DFT results

GeSi2O6 in C222, on the lattice of SnSi2O6 by DFT (PBEsol) → theoretical E$_{g}$ (direct) 3.760 eV
HgMg$_{3}$O$_{4}$ in Cmmm by HSE06@PBE → theoretical E$_{g}$ (direct) 2.470 eV
orthorhombic Ba2SiO4 in Pnma, at 1.5 GPa by HSE06@PBE → theoretical E$_{g}$ (direct) 6.704 eV
alpha-Li$_{3}$N, uniaxial [0001] strain of +1% by HSE06@PBE → theoretical E$_{g}$ (direct) 2.233 eV
Li$_{2}$ClF in P4/mmm by DFT (PBE) → theoretical E$_{g}$ (direct) 6.619 eV
GeSn2N4 in P21/m, +2% uniaxial strain along [001], other dimensions held by HSE06@PBE → theoretical E$_{g}$ (direct) 1.631 eV
cubic SnBaO$_{3}$ in Pm$\bar{3}$m by LAK → theoretical E$_{g}$ (direct) 2.160 eV; vs lab value: smallest direct gap 3.57 eV (cubic perovskite, single crystal, 300 K, STEM-EELS)
MgZnO2 in P4/mmm, +3% biaxial strain in the (001) plane by DFT (r2SCAN) → theoretical E$_{g}$ (direct) 3.379 eV; vs lab value: MgZnO2 (alloy, P63mc): band gap 4.5 eV (film)
NbKS$_{3}$ in R3m by GW (G0W0@LDA) → theoretical E$_{g}$ (direct) 2.563 eV
ZrSnMg$_{2}$S$_{2}$O$_{4}$ in I4/m by DFT (LDA) → theoretical E$_{g}$ (direct) 1.759 eV
Sn$_{2}$ZrBa$_{3}$O$_{9}$ in P4/mmm by DFT (PBE) → theoretical E$_{g}$ (direct) 1.555 eV
TiCaO$_{3}$ in Pm$\bar{3}$m, in the unit cell of PbTiO$_{3}$ by GW (G0W0@PBE) → theoretical E$_{g}$ (direct) 3.593 eV; vs lab value: unstrained TiCaO3 (orthorhombic perovskite, Pnma): smallest direct gap 3.5 eV (Gamma-Gamma, approximate)
MoWSSe$_{3}$ in P3m1 by DFT (r2SCAN) → theoretical E$_{g}$ (direct) 0.880 eV
Ta$_{2}$AgLiO$_{6}$ in R3, biaxial ε$_{∥}$ = -1.5%, (0001) plane by HSE06@PBE → theoretical E$_{g}$ (direct) 4.115 eV
RbI in Pm$\bar{3}$m, in the unit cell of CsI by HSEsol → theoretical E$_{g}$ (direct) 4.152 eV; vs lab value: unstrained RbI (rocksalt, Fm-3m): band gap 6.1 eV
HfSiC$_{2}$ in P3m1 by PBE0@PBE → theoretical E$_{g}$ (direct) 2.589 eV
WSSe in P$\bar{3}$m1, uniaxial [1$\bar{1}$00] strain of -1.2% by PBE0 → theoretical E$_{g}$ (direct) 3.092 eV; vs lab value: WSSe (alloy, P63/mmc): optical gap 1.77 eV (1 layer, micro-photoluminescence peak)
InSbSeTe$_{2}$ in Cm by DFT (PBEsol) (remark: doubtful: the gap is so narrow that the bands may be crossed or inverted) → theoretical E$_{g}$ (direct) 0.404 eV
WSnCu$_{2}$O$_{6}$ in R$\bar{3}$ by DFT (r2SCAN) → theoretical E$_{g}$ (direct) 0.833 eV
KAlMo2O8 in P-3m1, at 1.5 GPa by DFT (r2SCAN) → theoretical E$_{g}$ (direct) 4.324 eV
NbTaK$_{2}$O$_{6}$ in P4/mmm, under 10 GPa pressure by mBJ → theoretical E$_{g}$ (direct) 3.017 eV
rock-salt SrTe in Fm-3m by hybrid DFT (HSE06) → theoretical E$_{g}$ (direct) 3.245 eV; vs lab value: smallest direct gap 3.6 eV (optical spectroscopy)
1T-SnSSe, under 0.5 GPa pressure by DFT (LDA) → theoretical E$_{g}$ (direct) 1.057 eV
WS$_{2}$ in P6$_{3}$/mmc, uniaxial [1$\bar{1}$00] strain of +1.5% by DFT (PBE) → theoretical E$_{g}$ (direct) 1.802 eV; vs lab value: unstrained WS2 (P63/mmc): smallest direct gap 1.97 eV (spectroscopic ellipsometry)
Ti$_{3}$Si$_{3}$N$_{8}$ in P$\bar{6}$ by DFT (PBE) → theoretical E$_{g}$ (direct) 2.183 eV
SnSi$_{3}$O$_{8}$ in Cmmm by HSE06@PBE → theoretical E$_{g}$ (direct) 5.037 eV
LaBe$_{2}$N$_{2}$Cl in P$\bar{6}$m2 by HSE06@PBE → theoretical E$_{g}$ (direct) 3.249 eV
BiNaO$_{2}$ in P6$_{3}$/mmc by WC → theoretical E$_{g}$ (direct) 1.803 eV
Al$_{3}$ScO$_{6}$ in Cm, biaxial ε$_{∥}$ = +1%, (100) plane by DFT (PBE) → theoretical E$_{g}$ (direct) 4.395 eV
FeLiN in P6$_{3}$mc, uniaxial [0001] strain of +0.75% by vdW-DF-C09 (remark: doubtful: the gap is so narrow that the bands may be crossed or inverted) → theoretical E$_{g}$ (direct) 0.520 eV
Mo$_{2}$S$_{3}$Se, sheet by hybrid DFT (HSE06) → theoretical E$_{g}$ (direct) 2.054 eV
TaYLa$_{2}$O$_{7}$ in Cmmm by hybrid DFT (HSE06) → theoretical E$_{g}$ (direct) 4.730 eV